Calculated properties

Q: What does PBEsol0 give for LaCuOSe (space group P4/nmm)?
A: The computed direct gap E$_{g}$,dir is 3.355 eV.
In the lab, it shows a band gap of 2.8 eV (powder, diffuse reflectance absorption edge).

Task: estimate the GGA-PBE result for K$_{2}$SeO (space group P6$_{3}$mc).
Answer: computed direct gap E$_{g}$,dir 0.851 eV

Task: estimate the HSE06 result for cubic perovskite ZnKF$_{3}$ (space group Pm$\bar{3}$m) (-2.4% [001] uniaxial strain).
Answer: computed direct gap E$_{g}$,dir 7.447 eV

Task: estimate the PBE+D3 result for 6H-SiC (shear strain of +3.6% between the [11$\bar{2}$0] and [0001] directions).
Answer: computed direct gap E$_{g}$,dir 3.132 eV
Measurements on unstrained SiC (3C, F-43m) find a smallest direct gap of 6.0 eV (298 K).